tetragonal TlS (I4/mcm) / r2SCAN+rVV10 / energy of formation -0.33 eV/atom; vs experiment: formation enthalpy = -52.72 kJ/mol (298 K)
layered perovskite Sr$_2$IrO$_4$ / r²SCAN / site moments (Ir) 0.47 μB; vs experiment: ordered moment = 0.208 μB (tetragonal layered perovskite, single crystal, for Ir, 4 K, single-crystal neutron diffraction)
BaAl$_2$Se$_4$ (Cccm), p-type carriers / r2SCAN with spin–orbit coupling / Seebeck coefficient at 600 K (doping 1e+18 per cm³) 665 μV/K / Seebeck coefficient at 600 K (doping 1e+19 per cm³) 467 μV/K / Seebeck coefficient at 600 K (doping 1e+20 per cm³) 276 μV/K / Seebeck coefficient at 600 K (doping 1e+21 per cm³) 108 μV/K
Mg$_2$GeS$_4$ (Pnma), 600 K / r²SCAN / frequency below which heat is carried (50%) 58 cm-1 / frequency below which heat is carried (90%) 134 cm-1
SrCa$_2$S$_3$ (P-3m1), 300 K / r²SCAN / frequency below which heat is carried (50%) 89 cm-1 / frequency below which heat is carried (90%) 177 cm-1
MgGaAlS$_4$ (I-4), electrons in the conduction band / r2SCAN with spin–orbit coupling / Seebeck coefficient at 900 K (doping 1e+18 per cm³) -599 μV/K / Seebeck coefficient at 900 K (doping 1e+19 per cm³) -406 μV/K / Seebeck coefficient at 900 K (doping 1e+20 per cm³) -244 μV/K / Seebeck coefficient at 900 K (doping 1e+21 per cm³) -139 μV/K
CeSF (P4/nmm) / r2SCAN+U and PBEsol+U / highest polar longitudinal frequency 394 cm-1
YIn$_3$S$_6$ (P2$_1$/m), electrons in the conduction band / r2SCAN with spin–orbit coupling / Seebeck coefficient at 600 K (doping 1e+18 per cm³) -465 μV/K / Seebeck coefficient at 600 K (doping 1e+19 per cm³) -280 μV/K / Seebeck coefficient at 600 K (doping 1e+20 per cm³) -139 μV/K / Seebeck coefficient at 600 K (doping 1e+21 per cm³) -49 μV/K
BiCrSbO$_6$ (P4$_2$nm), 600 K / r2SCAN+U / cubic forces at classical thermal displacements percent of harmonic 20 / four phonon percent of heat carrying phonons scattering 8 / tunnelling percent of conductivity 11
As$_2$Te$_2$S (P-1) / r2SCAN+rVV10 / mean on site force constant (As) 130 N/m / mean on site force constant (Te) 89 N/m / mean on site force constant (S) 123 N/m
KNaSi$_2$O$_5$ (P2$_1$/c), 300 K / r²SCAN / frequency below which heat is carried in 100 nm grains (50%) 75 cm-1 / frequency below which heat is carried in 100 nm grains (90%) 606 cm-1
Sr2Zn2As3 (C2/m) / HSE06 with spin–orbit coupling / undoped Seebeck coefficient with scattering by density of states (600 K) -223 μV/K / undoped Seebeck coefficient with scattering by density of states (900 K) -43 μV/K
Ti$_2$FePtSb$_2$ (I-42d) / HSE06 / electronic permittivity 17.4 / refractive index 4.18 / birefringence 0.039 / reflectance below the gap 0.377 / electronic polarisability 22.2 Å³ per formula unit
YScSi$_4$CN$_6$ (P6$_3$mc) / r²SCAN / mean electronic permittivity 5.63
MoO(PO4) (Cc) / r2SCAN+U and HSE06 / largest shear thickness coupling k2 22.5 % / largest clamped film e31f 1.40 C/m² / largest harvesting figure 17.7 GPa
K$_2$ZnBr$_4$ (P2$_1$) / r2SCAN+rVV10 / mean phonon frequency (K) 101 cm-1 / mean phonon frequency (Zn) 154 cm-1 / mean phonon frequency (Br) 92 cm-1
Bi$_2$MgTe$_4$ (R-3m), p-type carriers / HSE06 with spin–orbit coupling / Seebeck coefficient at 600 K (doping 1e+18 per cm³) -43 μV/K / Seebeck coefficient at 600 K (doping 1e+19 per cm³) 219 μV/K / Seebeck coefficient at 600 K (doping 1e+20 per cm³) 135 μV/K / Seebeck coefficient at 600 K (doping 1e+21 per cm³) 88 μV/K
LaPtGe$_2$ (Cmcm) / r²SCAN / plasma energy 4.4 eV / root mean square Fermi speed 0.67 ×10⁶ m/s / coupling weighted logarithmic mean phonon energy 11 meV / coupling weighted root mean square phonon energy 14 meV / lambda times mean square phonon energy 97 meV² / phonon energy below which half of lambda lies 11 meV
Bi2Ga2Al2O9 (Pbam) / r²SCAN (remark: has imaginary modes; without LO-TO splitting) / top optical phonon 868 cm-1
Ba$_3$P$_2$Se$_8$ (P-3m1) / r2SCAN+rVV10 (remark: has imaginary modes; without LO-TO splitting) / top optical phonon 475 cm-1
Sb2S3 (P-1) / r2SCAN and r2SCAN+rVV10 / highest polar longitudinal frequency 351 cm-1
RbAuSe (Cmcm) / r2SCAN+rVV10 and r2SCAN / strongest infrared line 222 cm-1 / strongest infrared line's intensity 47.7 km/mol / total infrared intensity 151 km/mol / highest polar longitudinal frequency 243 cm-1
ordered W$_{0.5}$Mo$_{0.5}$Te$_2$ (P-6m2) / r2SCAN+rVV10 / mean phonon frequency (W) 147 cm-1 / mean phonon frequency (Mo) 206 cm-1 / mean phonon frequency (Te) 140 cm-1
wadsleyite-type Zn$_2$SiO$_4$ / r²SCAN / isochoric specific heat at 298 K 0.565 J/(g K)
Ag$_2$In$_2$TeSe$_3$ (C2), electrons in the conduction band / r2SCAN with spin–orbit coupling (remark: The undoped crystal's own electrons and holes change the coefficient by 10 μV/K or more up to 10¹⁸ per cm³ at 900 K, and the second set's often at heavier doping and lower temperature too. Those values hang on the gap, and on giving electrons and holes the same relaxation time. r2SCAN usually makes a gap too narrow. HSE06 gives these bands a gap of 0.85 eV) / Seebeck coefficient at 900 K (doping 1e+18 per cm³) -198 μV/K / Seebeck coefficient at 900 K (doping 1e+19 per cm³) -148 μV/K
InSb$_4$F$_{13}$ (I-4) / r²SCAN / powder d 0.11 pm/V / largest d with pump and harmonic polarised alike 0.15 pm/V / Miller ratio 0.017 pm/V
Zn$_2$V$_3$O$_8$ (C2/m) / r2SCAN+U and HSE06 / static permittivity 37.4
Zn$_2$Pt$_3$O$_8$ (C2/m), electrons in the conduction band / HSE06 with spin–orbit coupling / highest power factor over relaxation time (300 K) 17 ×10¹⁰ W/(m K² s) / highest power factor over relaxation time (600 K) 39 ×10¹⁰ W/(m K² s) / highest power factor over relaxation time (900 K) 51 ×10¹⁰ W/(m K² s)
Al$_2$(HPO$_3$)$_3$ (P6$_3$/m), 600 K / r²SCAN / median speed (heat carriers along the worst direction) 2.1 km/s / median lifetime (heat carriers along the worst direction) 6.8 ps
In$_2$Te$_5$(I) (Cc), 600 K / r2SCAN+rVV10 / median free path (heat carriers) 9.5 nm / median speed (heat carriers) 1.2 km/s / median lifetime (heat carriers) 8.8 ps
TeS$_2$ (C2) / r2SCAN+rVV10 and r2SCAN / largest shear thickness coupling k2 38.1 % / largest clamped film e31f 1.10 C/m² / largest harvesting figure 9.6 GPa
Y$_2$PtN$_2$ (I4/mmm) / r²SCAN / rms displacement along one axis at 298 K (Y) 0.061 Å / rms displacement along one axis at 298 K (Pt) 0.073 Å / rms displacement along one axis at 298 K (N) 0.069 Å